{"compound": "Mg2ZnO3", "space_group": "P-3m1", "system": "-3.6% uniaxial strain along [0001]", "method": "BLYP", "atomic volume [Å³/atom]": 9.9}
{"compound": "ordered Hg₀.₂Zn₀.₈S", "space_group": "R3m", "method": "r2SCAN", "remark": "doubtful: it includes the strain energy of another functional's geometry", "formation energy per atom [eV per atom]": -0.80}
{"compound": "ordered CdSe₀.₅Te₀.₅", "space_group": "P3m1", "system": "external pressure of 4 GPa", "method": "GW (G0W0@PBE)", "calculated E_g [eV]": 1.01}
{"compound": "MnLa2Se2Te2", "system": "sheet", "method": "r2SCAN", "net magnetization [μB/atom]": 0.71}
{"compound": "ordered In₀.₇₅Al₀.₂₅N", "space_group": "Pm", "method": "PET-OMat-S (machine-learned potential)", "formation energy per atom [eV per atom]": -0.29}
{"compound": "In2BAlN4", "space_group": "I-4", "system": "-2% biaxial strain in the (001) plane", "method": "PBEsol", "strain energy E_s [meV/atom]": 7.468, "mean in-plane normal stress in the tension-positive convention [GPa]": -5.436}
{"compound": "KScSn2O6", "space_group": "P4/mmm", "system": "at 12 GPa", "method": "PBEsol", "length of lattice vector a [Å]": 3.888, "unit-cell parameter c [Å]": 7.879, "density ρ [g/cm^3]": 5.821, "mean distance to the closest neighbouring atom [Å]": 2.106, "shortest O–X distance (X in the first shell) [Å]": 1.969, "maximum distance from O to its first-shell neighbors [Å]": 1.980}
{"compound": "wurtzite InN", "system": "(101̄0) in-plane biaxial strain of -0.75%", "method": "PBEsol", "unit-cell parameter c [Å]": 5.673, "density ρ [g/cm^3]": 6.958, "mean distance to the closest neighbouring atom [Å]": 2.152, "shortest In–X distance (X in the first shell) [Å]": 2.152, "maximum distance from In to its first-shell neighbors [Å]": 2.159, "ε_⊥ (normal to the (101̄0) plane) [%]": 0.695, "experiment": "unstrained InN (P63mc): a = 3.533, c = 5.693 Å (300 K), density = 6.88 g/cm³"}
{"compound": "PbVO₃", "space_group": "Pm3̄m", "system": "constrained to the PbSbO₃ lattice", "method": "PW91", "N(E) within ~0.2 eV of E_F [states/eV per atom]": 0.475, "spin polarisation near the Fermi level [%]": 100, "largest single-site spin moment (m_max) [μB]": 1.325}
{"compound": "InNi3", "space_group": "I4/mmm", "method": "PBEsol", "density ρ [g/cm^3]": 9.678, "mean distance to the closest neighbouring atom [Å]": 2.577, "length of lattice vector a [Å]": 3.767, "unit-cell parameter c [Å]": 7.035, "mean bond length between the In site and its 12 nearest neighbours [Å]": 2.606}
{"compound": "TaNiAl", "space_group": "Amm2", "method": "PBE", "largest single-site spin moment (m_max) [μB]": 0.000}
{"compound": "Cs₃ZnCl₅", "space_group": "I4/mcm", "method": "PBEsol", "calculated smallest direct gap [eV]": 4.377}
{"compound": "Mn3Si", "space_group": "Fm-3m", "method": "SevenNet-l3i5 (machine-learned potential)", "minimum optical phonon frequency ω_min at the Γ point (imaginary modes negative) [cm-1]": 206.3}
{"compound": "LaYRu₄Sb₄", "space_group": "C2/m", "method": "MACE-MPA-0 (machine-learned potential)", "VRH shear modulus G [GPa]": 32.49, "isotropic Young's modulus in the Voigt–Reuss–Hill (VRH) scheme [GPa]": 88.88, "ν_VRH": 0.368, "polycrystalline longitudinal sound velocity [km s⁻¹]": 4.229, "S-wave velocity of the polycrystalline material [km s⁻¹]": 1.934, "elastic Debye temperature θ_D [K]": 233.8}
{"compound": "simple cubic Sb", "method": "PBEsol", "atomic volume [Å³/atom]": 28.5, "experiment": "volume = 31.55 Å³/atom (diffraction)"}
{"compound": "CuCrAsI", "space_group": "R3m", "method": "PET-OMat-S (machine-learned potential)", "minimum optical phonon frequency ω_min at the Γ point (imaginary modes negative) [cm-1]": 44.11}